PBE force theorem predicts that Ca₂CoO₄ [No. 139] (transition: Néel) has a Curie-Weiss temperature by the force theorem of 716 K and a magnon bandwidth by the force theorem of 460 meV.
r2SCAN+rVV10 predicts that Eu₂SiSe₄ [No. 11] has a volume of 26.4 Å³ per atom.
r2SCAN+U gives Be₂MnF₆ [No. 139] a density of 1.47 g/cm³ and an energy above competing phases of 87 meV/atom.
r2SCAN+U predicts that MoP₂O₈ [No. 5] (element: Li) has a mean binding energy of Li in the voids of 2.86 eV per atom, a mean voltage on filling with Li of 2.86 V, a swelling on filling with Li of 4.0 %, a Li atoms taken up per formula unit of 1 and an energy above rivals once filled with Li of 138 meV per atom.
r2SCAN gives Li2CaMgC4N2 [Cm] (no spin) a calculated least direct gap of 3.09 eV.
DD-r2SCANH with spin-orbit coupling gives alpha-BiNbO₄ an excess of the least direct gap over the band gap by DD-r2SCANH of 0.09 eV.
r2SCAN gives LiNiPd₂ [No. 99] an energy of formation of -0.17 eV per atom.
r2SCAN gives LaSc₄Al₅ [No. 166] (no spin) a bulk modulus of 71 GPa.
r2SCAN+rVV10 gives Tl₂PbTe₂ [No. 166] a volume of 34.5 Å³ per atom.
r2SCAN gives KCeSe₄ [No. 125] a bulk modulus of 34 GPa.
r2SCAN+rVV10 gives RbCoBr₃ [No. 140] a net moment of 0.00 μB per atom.
r2SCAN+U gives CaCoO₂ [No. 166] an energy of formation of -2.22 eV per atom.
HSE06 predicts that Pb₂ZnF₆ [No. 41] has a net moment of 0.00 μB per atom.
r2SCAN+rVV10 gives Li₇Cr₂O₂F₉ [No. 12] a calculated band gap of 3.13 eV.
r2SCAN gives Zr2FeAl3 [Pmna] a density of 5.21 g/cm³, an energy above competing phases of -8 meV/atom, a cohesive energy of 4.99 eV/atom and a states at Fermi level of 0.68 per eV per atom.
PBE gives CaCo₄ [No. 139] an energy of formation of 0.14 eV per atom.
As measured, CoTe2 (Pnnm) has a volume of 21.60 Å³/atom (diffraction). PBE gives orthorhombic CoTe₂ a volume of 22.0 Å³ per atom.
r2SCAN+rVV10 gives AlRhTe [P-3m1] (no spin) a volume of 22.0 Å³ per atom.
r2SCAN+rVV10 predicts that Hf₃RhIr₂Bi₃ [No. 156] has a density of 14.05 g/cm³, an energy above competing phases of -40 meV/atom and a cohesive energy of 6.12 eV/atom.
r2SCAN+rVV10 gives BiBO₃ [No. 155] an energy of formation of -1.98 eV per atom.
Experiment gives SrCoO2.5 (Ima2) an ordered moment of 3.12 μB (for Co, give or take 0.13, the larger of two, on the octahedral site, at 10 K, by neutron diffraction, on a powder). r2SCAN+U gives Sr₂Co₂O₅ [No. 38] a largest atomic moment of 2.82 μB, a magnetisation of 0.00 T and a lead of parallel spins over the best other order of -107 meV per magnetic atom.
r2SCAN+rVV10 gives ZrSiTe [P4/nmm] a net moment of 0.00 μB per atom.
r2SCAN+U predicts that Ni5O4(SO4)2 [C2/m] has a density of 4.48 g/cm³ and an energy above competing phases of 182 meV/atom.
r2SCAN predicts that TiMnRh₂ [No. 123] (remark: the magnetic order is undecided) has a net moment of 0.00 μB per atom.
r2SCAN+U predicts that NiMn3Fe4O12 [R32] has a density of 5.30 g/cm³ and an energy above competing phases of 45 meV/atom.
r2SCAN predicts that BaBe4O5 [Cmcm] has an energy of formation of -2.83 eV per atom.
r2SCAN+rVV10 gives MoCl₃ [No. 189] a net moment of 0.00 μB per atom.
r2SCAN+D4 gives AgHg₂Xe₂I₅ [No. 1] a density of 5.15 g/cm³ and an energy above competing phases of 18 meV/atom.
r2SCAN+rVV10 gives Sr₂VSeS₄ [No. 2] an energy of formation of -1.60 eV per atom.
DD-RSH-CAM with spin-orbit coupling gives MgHgSiS₄ [No. 82] a calculated band gap of 3.86 eV.
PBE gives RbReF5 [P4/mmm] a magnetisation μ0M in PBE of 0.00 T.
PBE gives ErPdAl₂ [No. 63] (remark: 4f levels left out) a calculated band gap of 0.00 eV.